ZnCdAl4O8 (space group F-43m) by r²SCAN => calculated bandgap energy 3.62 eV
1T-hafnium(IV) selenide (space group P-3m1, no. 164), ultrathin sheet, 1L by r²SCAN => ionization potential (IP) 5.81 eV
Cd (space group I4/mmm) by r²SCAN => atomic volume 22.2 Å³/atom; vs expt.: Cd (P63/mmc): volume 21.59 Å³/atom (diffraction)
InGaAlAs3 (space group P3m1), (11-20) surface, 8.2 Å film by revPBE => calculated bandgap energy 1.23 eV